DFT results

RS-DDH run on Ga2Te5 (I4/m), +2.25% shear strain between [001] and [100] finished: computed Eg^dir = 1.527 eV [experiment: Ga2Te5 (I4/m): smallest direct gap 1.36 eV (film, optical absorption corrected for scattering)]
HSE06 hybrid DFT run on tetragonal Ga3Al2As2Sb3 (I-4m2) finished: computed Eg^dir = 0.958 eV